First-principles data

| formula | space group | system | theory | remark | result | experiment |
|---|---|---|---|---|---|---|
| dhcp Mg | - | - | LDA | - | density of states within about 0.2 eV of the Fermi energy 0.424 states/eV per atom | - |
| Ru4PtCu4Al3 | Cm | -2% biaxial strain in the (001) plane | PBE | - | cell volume per atom 13.3 Å^3/atom | - |
| Zn₂SiMoO₇ | No. 8 | - | PBEsol | - | electron effective mass m* 4.29 mₑ | - |
| NaCuGaS3 | Imm2 | - | PBE+D4 | - | density of states within about 0.2 eV of the Fermi energy 0.390 states/eV per atom | - |
| VSi | No. 65 | - | PBEsol | - | cell volume per atom 12.6 Å^3/atom | - |
| InMg₆LiO₈ | No. 123 | - | mBJ | doubtful | hole effective mass m_h* harmonically averaged over directions 1.918 mₑ | - |
| Cr₂CdCaO₆ | No. 26 | - | r²SCAN | - | magnetization M 0.40 μB/atom | - |
| ScMn2Sb2 | P-3m1 | -1.2% biaxial strain in the (0001) plane | MACE-MPA-0 (machine-learned potential) | - | cell volume per atom 21.8 Å^3/atom | - |
| L12 Ru₃Nb | - | (001) biaxial strain, ε = -0.8% | PBEsol | - | ρ_calc 11.61 g/cc; average nearest-neighbor distance 2.701 Å; min. Nb–1NN distance 2.701 Å; d_max from Nb to its first coordination shell 2.724 Å; lattice strain perpendicular to the (001) planes 0.926 % | - |
| ordered Si₀.₅Ge₀.₅ | No. 186 | (0001) in-plane biaxial strain of -4.5%, no out-of-plane cell relaxation | PET-OMat-S (machine-learned potential) | - | E(ε) − E(0) 57.06 meV/atom; average in-plane stress (tensile positive) -10.17 GPa | - |
| SnMn₂BaO₆ | No. 123 | P = 3 GPa | SevenNet-l3i5 (machine-learned potential) | - | cell volume per atom 12.0 Å^3/atom | - |
| HgNa₄Sb₂ | No. 166 | - | PBEsol | doubtful | average ε_∞ 7.430; polarization-averaged long-wavelength refractive index 2.726 | - |
| moganite (SiO₂) | - | uniaxial strain ∥ [001]: -1% | non-SCC DFTB (tight binding) | - | cell volume per atom 12.4 Å^3/atom | unstrained SiO2 (C2/c): volume 12.67 Å³/atom (298 K, diffraction) |
| cubic Mg₂Ge | - | P = 0.5 GPa | r2SCAN+rVV10 | - | hole effective mass m_h* harmonically averaged over directions 0.204 mₑ | Mg2Ge (Fm-3m) at ambient pressure: hole mass 0.31 m_e (quoted in a review) |
| VWO₄ | No. 31 | (010) biaxial strain, ε = +3% | PBE | - | cell volume per atom 11.1 Å^3/atom | - |
| ordered Ga₀.₅Al₀.₅Sb | No. 115 | P = 4 GPa | PBE | - | unit-cell edge length a 4.295 Å; unit-cell edge length c 6.059 Å; ρ_calc 5.054 g/cc; average nearest-neighbor distance 2.628 Å | - |